Calculated properties

crystal; space group; functional; result; measured
MgIn2Se4 (magnesium indium selenide); I-42m; r2SCAN+rVV10; formation energy -0.91 eV/atom; -
NaRh2H7; I4/mmm; r²SCAN; volume 8.6 Å³/atom; -
zinc-blende cadmium sulfide; F-43m; r²SCAN; formation energy -0.81 eV/atom; formation enthalpy = -147.6 kJ/mol (powder, 298 K, oxide melt drop solution calorimetry)
MoMnCl6; R-3; r2SCAN+rVV10; volume 22.1 Å³/atom; -
TaCuS2; R3m; HSE06 with spin-orbit coupling; calculated band gap 0.24 eV; -
CaRbAs; P4/nmm; r2SCAN+rVV10; "shear modulus 12 GPa; Young's modulus 31 GPa"; -
LiRh4As2; R-3m; r2SCAN+rVV10; formation energy -0.56 eV/atom; -
FeMgAs; Pnma; r²SCAN; "density 5.33 g/cm³; energy above competing phases 121 meV/atom; cohesive energy 3.43 eV/atom; states at Fermi level 0.39 per eV per atom"; -